Calculated properties

cesium silver indium chloride double perovskite (space group Fm-3m, #225) by GGA-PBEsol => highest zone-centre vibration of the computed cell 275.9 cm⁻¹
Ga$_{3}$P$_{2}$Sb (010) surface (space group Imm2, #44), 18.2 Å thick film by GGA-PBE => calculated smallest direct gap 0.589 eV; vs experiment: Ga3P2Sb (alloy, F-43m): band gap 1.65 eV (film)
Ga$_{3}$N$_{2}$As (100) surface (space group I-4m2, #119), 7.0 Å thick film by GGA-PBE => calculated band gap 0.00 eV
PtZrSi (110) surface (space group F-43m, #216), 10.7 Å thick film by GGA-PBEsol => ionization energy 3.90 eV
NbV$_{2}$N$_{3}$ (space group P-6m2, #187), neutral N vacancy (next to 3 Nb and 3 V), 24-atom supercell, elemental reference states by LDA (remark: doubtful: it includes the strain energy of another functional's geometry) => defect formation energy 4.75 eV
Ba2TiMnSb4 (space group I-4m2), (100) surface, 11.1 Å film by r²SCAN (remark: doubtful) => net moment 0.49 μB/atom
3R-molybdenum ditelluride, nanosheet, 1 ML by rVV10 => ionization energy 5.02 eV; vs experiment: MoTe2 (P63/mmc): ionisation energy 4.9 eV ((0001) face, photoemission)
wurtzite SiGe (space group P63mc), (11-20) surface, 3.9 Å film, hydrogen-capped by PET-MAD-S 1.6 (machine-learned potential) => surface energy relative to the bulk and H2 molecules 0.314 J/m²
Al$_{2}$SrSi$_{2}$ (10-11) surface (space group P-3m1, #164), 6.5 Å thick film by PW91 => calculated band gap 0.00 eV
MoReS$_{2}$Se$_{2}$ (space group C2/m, #12) by PET-OMAD-S (machine-learned potential) (remark: doubtful: it includes the strain energy of another functional's geometry) => energy of formation -0.56 eV/atom
aluminum (space group Fm-3m, #225), neutral lattice vacancy, 27-atom supercell, elemental reference states by GGA-PBEsol (remark: doubtful) => defect formation energy 0.72 eV; vs experiment: Al (Fm-3m): vacancy formation energy 0.66 eV (by positron annihilation)
LiPd$_{2}$Mn (space group Fm-3m, #225), neutral Mn antisite on the Pd site, 32-atom simulation cell by GGA-PBEsol => mean outward shift of the defect site's first shell of neighbours 0.047 Å, largest shift of a host atom 0.055 Å
zirconium nitride (10-10) surface (space group P6$_{3}$/mmc, #194), 10.9 Å thick film by LDA => surface energy 2.59 J/m2
CoFeLi$_{2}$O$_{4}$ (010) surface (space group C2/m, #12), 5.6 Å thick film by MACE-MPA-0 (machine-learned potential) => surface energy 1.35 J/m2
cubic calcium zirconate, Zr-site Nb, x_Nb = 25% by r²SCAN (remark: doubtful: the moment doesn't fit the electron count, so bands are partly filled on this k-mesh) => net spin moment of the cell 0.718 μB, largest spin moment on one atom 0.356 μB
Sc2AlN3 (space group P2/m) by rSCAN => energy of formation -1.86 eV/atom
epsilon-dititanium nitride, neutral interstitial N, 24-atom cell, Ti-rich growth conditions by MACE-MPA-0 (machine-learned potential) => defect formation energy 2.55 eV
GaAl5N6 (space group P3m1), Se substituting for N (site 5 of 6), 1 in 24 by GGA-PBEsol => calculated widest gap near the Fermi level 1.271 eV, calculated gap between filled and empty levels 0.000 eV
CuBi (11-20) surface (space group P6$_{3}$/mmc, #194), 6.6 Å thick film by WC => work function 4.31 eV
HfTi2N3 (space group P-3m1) by r²SCAN => density of states within about 0.4 eV of the Fermi level 0.360 states/eV per atom
chromium dioxide, film with its surfaces parallel to the (100) planes, ca. 9 Å thick, outermost oxygen exchanged for selenium by GGA-PBEsol => density of states within about 0.2 eV of the Fermi level 0.414 states/eV per atom, spin polarisation near the Fermi level 72.85 %, largest spin moment on one atom 1.876 μB
Al$_{2}$GaIn$_{3}$P$_{6}$ (space group P3m1, #156), neutral In vacancy (site 1 of 3), 36-atom simulation cell by GGA-PBEsol => mean outward shift of the defect site's first shell of neighbours -0.390 Å, largest shift of a host atom 0.416 Å
Pt3SSe2Te3 (space group P3m1), sheet, 2 layers by PBE+D3(BJ) => calculated band gap 0.00 eV
zinc-blende cadmium sulfide (space group F-43m, #216), S-site N, substitution level 1/16 by MACE-MPA-0 (machine-learned potential) => substitution energy 2.90 eV